## hexagonal V2CAs (P63/mmc)
optB88-vdW results
lattice parameter a: 3.118 Å
unit cell dimension c: 11.347 Å
observed: a = 3.11, c = 11.3 Å (MAX phase)

## β-Ga2O3 (C2/m)
revTPSS results
lattice parameter a: 12.320 Å
unit-cell edge length b: 3.066 Å
unit cell dimension c: 5.854 Å
lattice parameter β: 103.81 °
observed: a = 4.982, c = 13.433 Å (298 K, on the paper's own axes)

## TbMnO3 (Pnma)
revTPSS results
lattice parameter a: 5.864 Å
unit-cell edge length b: 7.359 Å
unit cell dimension c: 5.243 Å
observed: a = 5.831, b = 7.403, c = 5.297 Å (diffraction, on the paper's own axes)

## o-Fe7C3 (Pnma)
vdW-DF-cx results
lattice parameter a: 4.465 Å
unit-cell edge length b: 6.783 Å
unit cell dimension c: 11.611 Å
observed: a = 4.537, b = 6.892, c = 11.913 Å (diffraction, on the paper's own axes)